compound, symmetry, case, measured, functional, remark, result
hexagonal PW, No. 187, +1.5% biaxial strain in the (0001) plane, unstrained PW (Pnma): volume = 14.39 Å³/atom (diffraction), WC, -, volume 14.7 Å³/atom
Ga2PCl, R-3m, -, -, AM05, -, density of states within about 0.2 eV of the Fermi level 0.335 states/eV per atom
tetragonal Cs2GaI6Li, No. 123, -, -, MACE-MPA-0 (machine-learned potential), -, formation energy -1.12 eV/atom
trigonal CWZr, No. 156, -0.75% biaxial strain in the (11-20) plane, -, CHGNet 0.3.0 (machine-learned potential), -, volume 14.4 Å³/atom
monoclinic N3Ru2Ta4, No. 12, -, -, DFT-PBEsol, -, volume 12.5 Å³/atom
rhombohedral O3Rh2, No. 167, +2% biaxial strain in the (0001) plane, -, DFT-PBE, -, "hole mass (harmonic mean over directions) 2.024 m_e; energy relative to the unstrained cell 8.205 meV/atom; mean in-plane stress, positive in tension 6.021 GPa"
cubic AuBe, No. 221, -, -, DFT-PBEsol, -, density 13.46 g/cm³; mean distance to the nearest neighbour 2.546 Å; lattice constant a 2.940 Å; shortest distance from Au to another atom 2.546 Å
orthorhombic GeSi3W2, No. 38, +0.8% biaxial strain in the (001) plane, -, DFT-PBEsol, -, volume 13.9 Å³/atom
Co7Fe3, P3m1, -, -, DFT-PBE, -, formation energy 0.06 eV/atom
Co3PtSi4, R3, -, -, PET-OMat-S (machine-learned potential), -, elastic constant C44 70.68 GPa
tetragonal Li4NbO4, No. 87, at 12 GPa, -, DFT-PBEsol, -, theoretical band gap 0.00 eV
monoclinic Mo2NbW, No. 6, -, -, PET-OMAD-S (machine-learned potential), -, formation energy -0.06 eV/atom
Pb2ZrHfO6, P4mm, -, -, BLYP, -, hole mass (harmonic mean over directions) 0.738 m_e
MoNbS6W, -, sheet, -, optB86b-vdW, doubtful: it includes the strain energy of another functional's geometry, formation energy -0.99 eV/atom
CsCl-type RuTi, -, -0.8% biaxial strain in the (110) plane, -, DFT (r2SCAN), -, lowest optical phonon at the zone centre (negative if imaginary) 228.5 cm⁻¹
ReWMo2O12, I4mm, "+2.4% uniaxial strain along [001], other dimensions held", -, DFT-PBEsol, doubtful, density of states within about 0.4 eV of the Fermi level 0.142 states/eV per atom; energy relative to the unstrained cell 3.717 meV/atom